When Li2ScAlO4 in P-3m1 is calculated with revPBE, the calculated minimum direct band gap is 3.417 eV.
We ran DFT-LDA on ZrOTe in F-43m and found that its calculated minimum direct band gap is 0.797 eV.
When a sheet of Bi3AsSe6 (+4.8% uniaxial strain along a shortest lattice vector, other dimensions held) is calculated with PBE0@PBE, the calculated minimum direct band gap is 2.094 eV.
When ordered Mg0.5Zn0.5O in I-42d (+1% biaxial strain in the (100) plane) is calculated with GGA-PBE, the calculated minimum direct band gap is 2.046 eV. Experimentally, Mg0.5Zn0.5O (alloy, P63mc) has a band gap of 4.5 eV (film).
We ran rSCAN on AuBS2 in I-42d and found that its calculated minimum direct band gap is 1.937 eV.
When ordered In1.5Ga0.5O3 in R3 (-2.4% uniaxial strain along [0001]) is calculated with HSE06@PBE, the calculated minimum direct band gap is 2.846 eV.
When LiAsF6 in R-3 is calculated with PBEsol+D3(BJ), the calculated minimum direct band gap is 5.416 eV.
When Mo3SnS5Se3 in P3m1 (-1% uniaxial strain along [11-20]) is calculated with PBE+D3(BJ), the calculated minimum direct band gap is 0.470 eV.